- Cs2NiRhS4 [P2/c, monoclinic], 2/2 superlattice: DFT (PBEsol) density of states N(E) averaged over approximately E_F ± 0.4 eV 0.410 states/eV per atom, spin polarisation of the electronic states near the Fermi level 41.56 %, maximum atom-resolved spin moment 0.590 μ_B
- Ba2SrMgSe2S2 [Pm, monoclinic], 1/1 superlattice: BEEF-vdW hole effective mass (harmonic mean over directions) 0.539 m_e
- SnGeS4 [I-4], 1 + 1 superlattice: DFT (PBEsol) mean electronic dielectric constant ε_∞ 6.015, n_∞ (orientational average) 2.453
- Hf2CoPd [Amm2]: OFR2 (remark: doubtful: it includes the strain energy of another functional's geometry) formation energy per atom -0.5 eV/atom
- CaPt2BiSb [P21/m]: mBEEF density of states N(E) averaged over approximately E_F ± 0.4 eV 0.441 states/eV per atom
- TaTiNb4Mo6 [Cmmm, orthorhombic], 2/2 superlattice: PET-OMat-S (machine-learned potential) formation energy per atom -0.1 eV/atom
- ordered CaPbAs0.5P0.5 [P4mm, tetragonal]: DFT-LDA density of states N(E) averaged over approximately E_F ± 0.4 eV 0.259 states/eV per atom, shear modulus (VRH average) 26.63 GPa, aggregate Young's modulus Y (VRH) 67.41 GPa, stiffness matrix element C11 84.83 GPa, stiffness matrix element C12 51.77 GPa, stiffness matrix element C13 19.31 GPa
- V3Mo3Si2 [R-3, rhombohedral], 2/2 superlattice: PET-OMAD-S (machine-learned potential) average volume per atom 13 Å³/atom
- MoRh2Al3 [P4/mmm, tetragonal]: MGGAC (remark: doubtful: the cells may be in different spin or electronic states, so their differences needn't come from the stated change) density of states N(E) averaged over approximately E_F ± 0.4 eV 0.489 states/eV per atom
- Ru3Co2Ni [P3m1, trigonal]: MS0 density of states N(E) averaged over approximately E_F ± 0.4 eV 0.774 states/eV per atom, spin polarisation of the electronic states near the Fermi level -23.01 %, maximum atom-resolved spin moment 2.001 μ_B
- LaAuO2 [P63/mmc, hexagonal]: r2SCAN meta-GGA formation energy per atom -2.4 eV/atom
- ZrTiAl6 [P4/nmm], 2 + 2 superlattice: EAM (force field) average volume per atom 18 Å³/atom
- PbSn2S2Se [Cmc21, orthorhombic]: DFT (PBEsol) average volume per atom 26 Å³/atom
- Ti2CoRhCu2 [Amm2, orthorhombic], 1/1 superlattice: SevenNet-0 (machine-learned potential) (remark: doubtful: it relaxed to a cell whose proportions differ from the given one's by over 8%) bulk modulus K 163 GPa
- Mn2NiPdAl4 [Pmmm, orthorhombic], 2/2 superlattice: DFT (PBEsol) density of states N(E) averaged over approximately E_F ± 0.4 eV 0.527 states/eV per atom, spin polarisation of the electronic states near the Fermi level -32.17 %, maximum atom-resolved spin moment 2.104 μ_B, E_MAE (easy axis > 0) 0.101 meV per atom, magnetocrystalline anisotropy energy per unit volume (positive values favor an easy axis) 1.275 MJ/m³, orbital magnetic moment of the most magnetic element 0.024 μ_B
- InHS [P-1]: HSE06+D3 electron effective mass 0.31 m_e
- NbNi3 [P63/mmc, hexagonal]: r2SCAN meta-GGA average volume per atom 12 Å³/atom; vs measured: NbNi3 (Pmmn): volume 12.32 Å³/atom (diffraction)
- AgIn3As2Se2 [P-4m2]: PET-OMAD-S (machine-learned potential) shear modulus (VRH average) 19.15 GPa, aggregate Young's modulus Y (VRH) 51.19 GPa, stiffness matrix element C11 84.47 GPa, stiffness matrix element C12 29.45 GPa, stiffness matrix element C13 44.01 GPa, stiffness matrix element C33 66.61 GPa
- Hf3Sn [Pm-3n, cubic]: HSEsol calculated bandgap 0.0 eV
- ordered Ba0.5Sr0.5TiO3 [Pmm2, orthorhombic], 2/2 superlattice: r2SCAN meta-GGA electron effective mass 0.70 m_e
- ordered ZnS0.5Te0.25Se0.25 [P2221, orthorhombic], 2/2 superlattice: Stillinger-Weber (force field) average volume per atom 23 Å³/atom
- Y2Ni2Cu2ZnCd [Pm], 1 + 1 superlattice: DFT (PBEsol) density of states N(E) averaged over approximately E_F ± 0.4 eV 0.585 states/eV per atom
- Ba2Au2GaSn [P21/c, monoclinic], 2/2 superlattice: r2SCAN meta-GGA formation energy per atom -0.7 eV/atom
- Po3As2 [R-3m]: r2SCAN+D3(BJ) formation energy per atom 0.1 eV/atom